DFT results

formula; symmetry; system; functional; remark; result; observed
scheelite-type CaMoO4; I4_1/a; +1% isotropic strain within the (110) plane; HSE; without LO-TO splitting; top zone-centre optical mode 924 1/cm; unstrained CaMoO4 (I41/a): highest zone-centre phonon = 877 cm⁻¹ (Raman spectroscopy)
PdNiAgIn2; P3m1; -; MACE-MPA-0 (machine-learned potential); -; "C44 30.50 GPa; Poisson's ratio (Voigt–Reuss–Hill average) 0.331; speed of sound (longitudinal, polycrystalline) 3.828 km/s; polycrystalline shear wave velocity 1.922 km/s; Debye temperature from elastic wave velocities 241.5 K"; -
K2PdH6; Fm-3m; -; MACE-MPA-0 (machine-learned potential); -; "VRH shear modulus G 9.41 GPa; modulus of elasticity (Hill average) 24.67 GPa; C11 35.05 GPa; C12 15.19 GPa; C44 9.07 GPa; Poisson's ratio (Voigt–Reuss–Hill average) 0.311"; -
Ba2MgCdPt4In2; C222; -; HSE; -; ΔH_f -0.8 eV per atom; -
Ta3MoV2C6; P4mm; -; r2SCAN+SOC; -; ΔH_f -0.5 eV per atom; -
Ag2Si; Immm; -; DFT-LDA; -; lowest q = 0 optical phonon frequency ν_opt (minus sign if imaginary) 80.82 1/cm; -
Li3BrICl; Cc; -; GGA-PBEsol; -; "polycrystalline shear wave velocity 1.466 km/s; Debye temperature from elastic wave velocities 167.9 K"; -
Sr2NbO4; I4/mmm; [110] axis strained by +2%, remaining dimensions unchanged; r²SCAN; -; "D(E) averaged from about 0.2 eV below to about 0.2 eV above E_F 0.434 states/eV per atom; E_strain 3.659 meV/atom; σ_uniaxial (tensile > 0) 3.900 GPa"; -
Tl2ZrF6; P-3m1; at 2.5 GPa; TPSSh; -; computed band gap 5.6 eV; -
PdAl2; Fm-3m; -; GGA-PBEsol; without LO-TO splitting; top zone-centre optical mode 284 1/cm; -
AgCd2GaTe4; I-42m; -; r²SCAN; -; cell volume per atom 33 Å3/atom; -
LiSnP; P63mc; -; PET-OMAD-S (machine-learned potential); doubtful: it relaxed to a cell whose proportions differ from the given one's by over 8%; cell volume per atom 19 Å3/atom; -
Ta2WRu2; I4mm; -; PET-OMat-S (machine-learned potential); -; ΔH_f -0.1 eV per atom; -
Cu2MgSiSe2Te2; C2; -; GGA-PBEsol; doubtful; low-frequency dielectric constant 12; -
Cd4HgZnS6; P3m1; -; Stillinger-Weber (force field); -; lowest q = 0 optical phonon frequency ν_opt (minus sign if imaginary) 37.58 1/cm; -
MgCdS2; R3m; under biaxial strain of +1.5% in the (0001) plane, other dimensions fixed; r²SCAN; -; "nearest-neighbor distance averaged over all atoms 2.494 Å; smallest first-neighbour distance of magnesium 2.460 Å; largest Mg–ligand distance in the first coordination shell 2.499 Å"; -
Au2ZrP2; P-3m1; -; OFR2; -; D(E) averaged from about 0.2 eV below to about 0.2 eV above E_F 0.142 states/eV per atom; -
La2Pd2PBiO2; P4mm; under 2.5 GPa; GGA-PBEsol; -; D(E) averaged from about 0.2 eV below to about 0.2 eV above E_F 0.462 states/eV per atom; -
Pt8AgAu; P2/m; -; SevenNet-l3i5 (machine-learned potential); -; cell volume per atom 16 Å3/atom; -
MgTiIrIn; F-43m; -; GGA-PBEsol; -; bulk modulus 148 GPa; -
CaZrIr; P4/nmm; -; r²SCAN; -; cell volume per atom 25 Å3/atom; -
MgTi5; P-6m2; -; HSEsol; -; computed band gap 0.0 eV; -
Na2Cu2SeTe; P-6m2; -; r2SCAN+D3(BJ); doubtful: it includes the strain energy of another functional's geometry; ΔH_f -0.6 eV per atom; -
Ba2Sr2Ti2Se7S; P1; -; GGA-PBEsol; -; cell volume per atom 29 Å3/atom; -